Calculated properties

DFT (PBE) gives Al3As2Sb in I-4m2 ((001) biaxial strain, ε = -2%) (remark: doubtful) an ε(0) of 12.4.
DFT (PBE) gives KBBF (Be2KBO3F2) an ε(0) of 5.7.
DFT (PBE) gives WTeO6 in R-3 ((0001) biaxial strain, ε = +2%) an ε(0) of 37.0.
DFT (PBE) predicts that zinc-blende ZnS in F-43m (ε_[110] = -0.8%, uniaxial) has an ε(0) of 9.4. In experiments on ZnS (sphalerite, F-43m), the static permittivity is 8.32 (single crystal, clamped (constant strain)).
DFT (PBEsol) gives rutile MgF2 in P42/mnm (ε_[100] = -4.5%, uniaxial) an ε(0) of 5.3. In experiments on unstrained MgF2 (P42/mnm), the static permittivity is 5.1.
PBE+D3(BJ) predicts that ZnBeSeTe in Pmm2 (+3.6% equibiaxial strain in (100), other strain components zero) (remark: doubtful) has an ε(0) of 15.2.
PBE+D3(BJ) gives ZrCl4 in P2/c (ε_[010] = -3%, uniaxial) an ε(0) of 6.3.
DFT (r2SCAN) gives ordered Sc0.25In0.25Al0.5N in P3m1 ((10-10) biaxial strain, ε = -3%) an ε(0) of 10.4.
DFT (PBE) predicts that Mg2CdZnS4 in I-42m (+1.2% biaxial strain in the (001) plane) has an ε(0) of 8.2.
PBE+D3(BJ) gives trigonal Se ((10-10) biaxial strain, ε = -2.4%) (remark: doubtful) an ε(0) of 25.2. In the lab, unstrained Se (trigonal, P3121) shows a static permittivity of 8.5.
DFT (PBEsol) gives ordered Ba0.5Sr0.5TiO3 in Cm ((001) biaxial strain, ε = +3%) (remark: doubtful) an ε(0) of 46.7. Experimentally, unstrained Ba0.5Sr0.5TiO3 (alloy, Pm-3m) has a static permittivity of 1908 (at 1 kHz).
DFT (PBEsol) gives ZnSe in P63mc (in the unit cell of ZnS) an ε(0) of 8.7. Measurements on unstrained ZnSe (F-43m) find a static permittivity of 9.2 (300 K).
DFT (r2SCAN) gives ordered Cd0.5Zn0.5S in P-4m2 an ε(0) of 9.0.
DFT (PBEsol) gives double perovskite NbYBa2O6 ((111) biaxial strain, ε = -1%) an ε(0) of 74.5. In experiments on unstrained NbYBa2O6 (Fm-3m), the static permittivity is 29 (ceramic, 300 K, at 4.9 GHz).
DFT (PBEsol) predicts that ZnSiN2 in R-3m has an ε(0) of 42.1.
DFT (r2SCAN) gives ilmenite-type MgGeO3 an ε(0) of 10.2. In experiments on MgGeO3 (Pbca), the static permittivity is 6.8 (polycrystal, microwave dielectric measurement).
r2SCAN+D3(BJ) gives LiCuS in F-43m an ε(0) of 10.0.
DFT (PBEsol) predicts that SiO2 in Ama2 (+2% equibiaxial strain in (100), other strain components zero) has an ε(0) of 3.8. Experimentally, unstrained SiO2 (amorphous, fused quartz) has a static permittivity of 3.9 (at 1 MHz).
DFT-LDA gives ideal β-cristobalite GeO2 an ε(0) of 5.6. In the lab, GeO2 (phase not stated) shows a static permittivity of 7.44 (in the basal plane, 298 K, infrared).
DFT (PBE) gives Rh2O3(II)-type Ga2O3 an ε(0) of 18.0. In the lab, Ga2O3 (β, C2/m) shows a static permittivity of 10.2 (297 K, at 5 to 500 kHz).
DFT (PBEsol) predicts that BVO4 in I-4 has an ε(0) of 7.3.
DFT (PBE) predicts that BC2N in P2221 ((010) biaxial strain, ε = -0.8%) has an ε(0) of 6.7.
DFT (PBEsol) gives Li5SbO5 in C2/m (ε_[001] = +1.5%, uniaxial) an ε(0) of 12.2.
DFT (PBEsol) predicts that ordered Zn1.5Cd0.5Sn0.5Si0.5O4 in R3m (remark: doubtful) has an ε(0) of 18.2.
DFT (PBEsol) predicts that HfZr3O8 in P-42m (-1% biaxial strain in the (001) plane) has an ε(0) of 42.8.
DFT (PBEsol) gives K2NaAlF6 in Fm-3m (+3% biaxial strain in the (110) plane) an ε(0) of 8.6.
DFT (r2SCAN) gives WN2 in P-6m2 (ε_[1-100] = +2%, uniaxial) an ε(0) of 13.4.
DFT (PBEsol) gives ordered Cd0.5Zn0.5Sc2O4 in F-43m (in the unit cell of CdZnIn4O8) an ε(0) of 22.2.
DFT (PBEsol) gives wurtzite AlN in P63mc an ε(0) of 8.7. Measurements on AlN (P63mc) find a static permittivity of 8.8 (wurtzite).
DFT (PBEsol) predicts that AlGa3In2P6 in P3m1 (remark: doubtful) has an ε(0) of 12.5.
DFT (r2SCAN) gives Lu2Si2O7 in P21/m an ε(0) of 9.5.
DFT (PBEsol) predicts that AlInO3 in P63/mmc has an ε(0) of 10.3.